Computed values

CaSnTi2O6 [P4mm] by PBEsol -> volume per atom 12 Å³ per atom
Fr4NaAg3S4 [C2/m], at 4 GPa by r²SCAN -> volume per atom 30 Å³ per atom
Mg5 Se3 Te3 Zn1 [No. 156], +0.75% (11-20) biaxial strain by PET-MAD-S 1.6 (machine-learned potential) -> volume per atom 29 Å³ per atom
Al3 Ta2 [No. 63] by PET-MAD-S 1.6 (machine-learned potential) -> volume per atom 16 Å³ per atom
VMnGa [I4mm] by r²SCAN -> volume per atom 13 Å³ per atom
Hf1 S4 Sn1 [No. 164] by rev-vdW-DF2 -> volume per atom 23 Å³ per atom
Hf1 S1 Te1 [No. 216] by mBEEF -> volume per atom 28 Å³ per atom
SnPtTe4 [C2/m] by SCAN+rVV10 -> volume per atom 29 Å³ per atom
Ga2 Pd9 Ta1 [No. 139], I4/mmm-type order, 56% pairs of dissimilar atoms by r²SCAN -> volume per atom 15 Å³ per atom
Cl6 Cs1 Ir1 Zn1 [No. 149] by SevenNet-l3i5+D3(BJ) (machine-learned potential) -> volume per atom 29 Å³ per atom
pyrite-type SiP2 [Pa-3] by PBEsol -> volume per atom 15 Å³ per atom; vs measured: volume = 15.36 Å³/atom (diffraction)
Cr4 Mo3 [No. 12], +1.5% (001) biaxial strain by PBEsol -> volume per atom 13 Å³ per atom